DFT results

Formula  Space group  System  observed  Method  Remark  Result
orthorhombic VTlF8  Amm2, #38  -  -  evGW0@r²SCAN  -  strong-absorption edge at α = 10 × 10⁴ cm⁻¹ 6.283 eV; R(589 nm) 6.184 %; real part of the complex refractive index at 589 nm 1.662; optical constant k at λ = 589 nm 0.000; real part of the complex refractive index at 193 nm 2.313; optical constant k at λ = 193 nm 0.263
orthorhombic ZnK2Se2  Ibam, #72  -  -  PET-OMat-S (machine-learned potential)  -  B0 21 GPa
Co3In2  P-3m1  -  -  HSE06  -  calculated band-gap energy 0.0 eV
Mg3Cd3Se2Te4  P3m1  -  -  r2SCAN  without LO-TO splitting  highest phonon wavenumber at q = 0 (without LO–TO splitting) 305 1/cm
triclinic C4H5NO4S  P-1, #2  -  -  HSE06+D3(BJ)  -  calculated direct band gap 4.802 eV
cubic Ni7Rh  Fm-3m, #225  under biaxial strain of -0.8% in the (001) plane  -  HSE06  -  density of states N(E) averaged over approximately EF ± 0.2 eV 0.362 states/eV per atom; spin polarisation of the electronic states near the Fermi level -25.78 %; maximum local spin moment 1.159 Bohr magnetons
In4AlN3P2  Cm  -  -  r²SCAN-L  -  density of states N(E) averaged over approximately EF ± 0.2 eV 0.042 states/eV per atom
Hg6ZnCd5Se4Te8  Fmm2  +3.6% shear strain between [100] and [010]  -  Stillinger-Weber (force field)  -  strain energy per atom 1.940 meV per atom; shear stress 0.551 GPa
Y2Pd3ZnSi4  P-4m2  -2% biaxial strain in the (001) plane  -  HSE06  -  cell volume per atom 17 Å^3/atom
triple perovskite barium cobalt niobate  -  [0001]–[11-20] shear strain: +2.25%  -  PBEsol  -  average nearest-neighbor distance 2.144 Å; minimum first-shell coordination distance d_min of Nb 1.928 Å; longest Nb bond length in the first coordination shell 2.085 Å
tetragonal Au2MgF8  I422, #97  -  Au2MgF8 (P21/c): volume 14.02 Å³/atom (diffraction)  r2SCAN  -  cell volume per atom 13 Å^3/atom
monoclinic AgCuMgI4  C2, #5  -  -  GFN1-xTB (tight binding)  -  calculated band-gap energy 2.6 eV
triclinic RhPd3La4  P-1, #2  ordered P1 structure with 50% unlike-atom pairs  -  mBEEF  doubtful: it includes the strain energy of another functional's geometry  enthalpy of formation -0.9 eV/atom
monoclinic Pd4Os3  C2/m, #12  -  -  LDA  -  density of states N(E) averaged over approximately EF ± 0.2 eV 1.029 states/eV per atom
cubic lithium peroxide  Fm-3m, #225  -  -  PBEsol+D3(BJ)  -  density of states N(E) averaged over approximately EF ± 0.2 eV 1.217 states/eV per atom; mean magnitude of the group velocity on the Fermi surface 2.571 10⁵ m/s
tetragonal Ni2CoFe5  I4/mmm, #139  under biaxial strain of -2% in the (001) plane  -  MACE-MPA-0 (machine-learned potential)  -  strain energy per atom 5.559 meV per atom; average in-plane stress (tensile positive) -4.102 GPa
tetragonal LiPt3Sr2Sb4  P-4m2, #115  -  -  PBEsol  -  minimum optical phonon frequency ω_min at the Γ point (imaginary modes negative) 35.71 1/cm
orthorhombic NiMn5  Amm2, #38  +1% uniaxial deformation along [010]  -  r2SCAN  -  cell volume per atom 10 Å^3/atom
trigonal Na2SrS2  P-3m1, #164  -  -  PBEsol  -  B0 39 GPa
monoclinic Ti2In2O7  C2/m, #12  -  -  SevenNet-l3i5 (machine-learned potential)  -  cell volume per atom 14 Å^3/atom
rhombohedral scandia  R-3c, #167  -  Sc2O3 (cubic, Ia-3): formation enthalpy -1909 kJ/mol  PBEsol  -  enthalpy of formation -3.6 eV/atom
Sb2Se2S  R3m  -  -  RPA@r²SCAN  doubtful: it includes the strain energy of another functional's geometry  enthalpy of formation -0.3 eV/atom
ZnGa2S4  P-3m1  on the lattice of ZnIn2S4  -  B1WC  -  calculated direct band gap 1.269 eV
Sc4Te3Se  Cmmm  -  -  LDA  -  density of states N(E) averaged over approximately EF ± 0.2 eV 0.662 states/eV per atom
tetragonal silver thiogallate  -  -  volume 21.15 Å³/atom (diffraction)  PBEsol  -  cell volume per atom 21 Å^3/atom
monoclinic oxygen  C2/m, #12  at 3 gigapascals  -  HSE06+D3(BJ)  doubtful  hole conductivity effective mass (directional harmonic mean) 1.270 mₑ
tetragonal Pt4Zr2HfAs4  I-42m, #121  -  -  PBEsol  doubtful: the gap is so narrow that the bands may be inverted  hole conductivity effective mass (directional harmonic mean) 0.216 mₑ
orthorhombic Bi2TeO6  Cmce, #64  under biaxial strain of -3% in the (100) plane  -  r2SCAN  -  lattice parameter along the a axis 5.495 Å; b 16.15 Å; unit-cell edge length c 5.225 Å; crystal density 9.189 g/cm³; average nearest-neighbor distance 2.052 Å; minimum first-shell coordination distance d_min of O 1.856 Å
orthorhombic U2KS6  Immm, #71  -  -  MACE-MPA-0 (machine-learned potential)  -  cell volume per atom 24 Å^3/atom
monoclinic KCs2HTe2O8  C2/m, #12  -  -  r2SCAN  doubtful  hole conductivity effective mass (directional harmonic mean) 7.426 mₑ
TaV2CrN4  R3m  -  -  PBEsol  doubtful  cell volume per atom 9 Å^3/atom
orthorhombic CuAuY2  Pmc21, #26  -  -  PET-MAD-S 1.6 (machine-learned potential)  -  enthalpy of formation -0.6 eV/atom